Simulation summary

crystal  symmetry  case  functional  remark  result  expt.
rhombohedral ordered PbZr0.6Hf0.4O3  R3m  -  MACE-MPA-0 (machine-learned potential)  -  average volume per atom 15.1 Å³/atom  -
monoclinic PdPtGe2  P21/m  -  PET-OMat-S (machine-learned potential)  without LO-TO splitting  highest optical phonon frequency at Γ 232 1/cm  -
HfS2  -  sheet  HSE06  -  theoretical smallest valence-to-conduction band gap at the same k-point 2.531 eV  -
tetragonal Cr3Ta3N4  P4mm  in the unit cell of Ta3W3N4  PBEsol  doubtful  DOS near E_F (about ±0.2 eV) 0.448 states/eV per atom; spin polarization ratio near the Fermi energy 25.75 %; maximum local spin moment 2.065 μ_B  -
orthorhombic TiNa4P2O9  Cmme  shear strain of +6.75% between the [010] and [100] directions  PBE0+D3(BJ)-ATM  doubtful: the step to a band edge, which was taken from another method's bands, may not hold here  theoretical smallest valence-to-conduction band gap at the same k-point 5.364 eV  -
hexagonal Fe6ZrGe6  P6/mmm  +1.2% (11-20) biaxial strain  PBEsol  -  DOS near E_F (about ±0.4 eV) 0.998 states/eV per atom; spin polarization ratio near the Fermi energy -35.78 %; maximum local spin moment 1.456 μ_B; E_strain 3.857 meV atom⁻¹; average in-plane stress (tensile positive) 3.768 GPa  unstrained Fe6ZrGe6 (P6/mmm): ordered moment 1.96 μB (for Fe, 2 K, powder neutron diffraction)
Ga2AlPAs2  Imm2  +1% biaxial strain in the (001) plane, other dimensions held  RPBE  -  directional harmonic mean hole mass ⟨1/m_h*⟩⁻¹ 0.155 m_0; E_strain 2.138 meV atom⁻¹; average in-plane stress (tensile positive) 1.429 GPa  -
Fe4N  P-43m  -  PBEsol  -  E_f 0.20 eV atom⁻¹  formation enthalpy -11.1 kJ/mol (cubic, 298 K)
rhombohedral Si2CGe  R3m  -  PBEsol  -  average volume per atom 14.8 Å³/atom  -
zinc-blende SiC  -  at 6 GPa  B3PW91  -  theoretical E_g 2.79 eV  SiC (3C, F-43m) at ambient pressure: band gap 2.2 eV (298 K)
K2TaSbO6  P4/mmm  -  SevenNet-l3i5 (machine-learned potential)  without LO-TO splitting  highest optical phonon frequency at Γ 762 1/cm  -
B2PN  P-4m2  -0.8% biaxial strain in the (001) plane  r2SCAN  -  average volume per atom 8.6 Å³/atom  -
tetragonal CrN  I4/mmm  -  PBEsol  -  bulk modulus K 270 GPa  CrN (Pnma): bulk modulus 262 GPa (powder, 295 K, synchrotron XRD in a diamond-anvil cell)
monoclinic ordered GeS0.5Se1.5  C2  ε_[001] = -1.6%, uniaxial  HSE06@PBE  -  theoretical smallest valence-to-conduction band gap at the same k-point 2.675 eV  -
rutile-type IrO2  -  ε_[001] = +2%, uniaxial  PBE  -  average volume per atom 11.0 Å³/atom  unstrained IrO2 (P42/mnm): volume 10.68 Å³/atom (diffraction)
hexagonal NbNaSe2  P63/mmc  -1.2% (0001) biaxial strain  MACE-MPA-0 (machine-learned potential)  without LO-TO splitting  highest optical phonon frequency at Γ 282 1/cm  -
trigonal ordered GaTe0.5Se0.5  P-3m1  ε_[1-100] = -1.5%, uniaxial  PBE+D3(BJ)  without LO-TO splitting  highest optical phonon frequency at Γ 296 1/cm  -
monoclinic Hg3K2Ge2S8  C2  -  PBEsol  -  a 9.641 Å; b-axis length 8.325 Å; cell length c 9.657 Å; crystal density 4.648 g cm⁻³; ⟨d_NN⟩ 2.384 Å; ∠(a, c) of the conventional cell 94.35 deg  a = 9.595, b = 8.361, c = 9.664 Å (single crystal, 293 K, single-crystal X-ray diffraction, on the paper's own axes); Hg3K2Ge2S8 (α, orthorhombic, Aea2): density 4.674 g/cm³ (from X-ray cell)
NaLaZr2O6  Pmma  Pmma order with 67% unlike pairs  HSE06@PBE  -  theoretical E_g 5.54 eV  -
orthorhombic BN  Fmm2  +1.5% (010) biaxial strain  rev-vdW-DF2  -  min. optical phonon freq. at Γ (imag. as negative) 749.7 1/cm  -
orthorhombic In2Ca2O5  Ima2  -  HSE06@PBE  -  theoretical E_g 2.26 eV  -
As2CoAlO6  Pmm2  -  rev-vdW-DF2  -  net spin moment 0.40 μB/atom  -
V3CdN  Pm-3m  -  PBE  -  E_f -0.37 eV atom⁻¹  -
AlN  -  -  PW91  -  elastic stiffness coefficient c33 357.7 GPa; elastic stiffness coefficient c44 111.6 GPa; Voigt-Reuss-Hill Poisson ratio ν_VRH 0.244; calculated Vickers hardness (empirical relation) 18.29 GPa; longitudinal wave velocity of the polycrystalline aggregate 10.60 km/s; transverse elastic wave velocity in the polycrystal 6.163 km/s  C33 389 GPa, C44 120 GPa (wurtzite, 300 K), Poisson's ratio 0.234 (polycrystal, ultrasonic), Knoop hardness 1200 kgf/mm², or 11.77 GPa (wurtzite, 300 K), longitudinal speed of sound 10570 m/s, transverse speed of sound 6333 m/s (wurtzite)
trigonal ordered Hf0.5Zr0.5SSe  P-3m1  -2% (0001) biaxial strain  PET-OMAD-S+D3(BJ) (machine-learned potential)  -  average volume per atom 20.8 Å³/atom  -
tetragonal B4AsPN2  P-42m  -  PBEsol  -  crystal density 4.076 g cm⁻³; ⟨d_NN⟩ 1.750 Å; a 4.143 Å; cell length c 4.205 Å; average B-site bond length (4 nearest neighbors) 1.811 Å  -
tetragonal TiSnBa2O6  P4/mmm  Pmmm prior to relaxation  PBE  -  E_f -2.61 eV atom⁻¹  -
monoclinic ordered In0.5Ga0.5Sb  Cm  -  PET-MAD-S 1.6 (machine-learned potential)  -  Voigt–Reuss–Hill shear modulus 24.28 GPa; polycrystalline Young's modulus (Hill) 61.68 GPa  -
trigonal Ga2InSb3  P3m1  -  PET-OMat-S (machine-learned potential)  -  min. optical phonon freq. at Γ (imag. as negative) 31.24 1/cm  -
monoclinic SiGe2N4  P21/m  -  HSE06@PBE  -  theoretical smallest valence-to-conduction band gap at the same k-point 4.183 eV  -
MgZnO2  Pmn21  -1% biaxial strain in the (001) plane  PBEsol  without LO-TO splitting  highest optical phonon frequency at Γ 592 1/cm  -
trigonal GaB5N5P  P3m1  -2.4% (0001) biaxial strain  PET-OMat-S (machine-learned potential)  -  E_strain 15.44 meV atom⁻¹; average in-plane stress (tensile positive) -13.87 GPa  -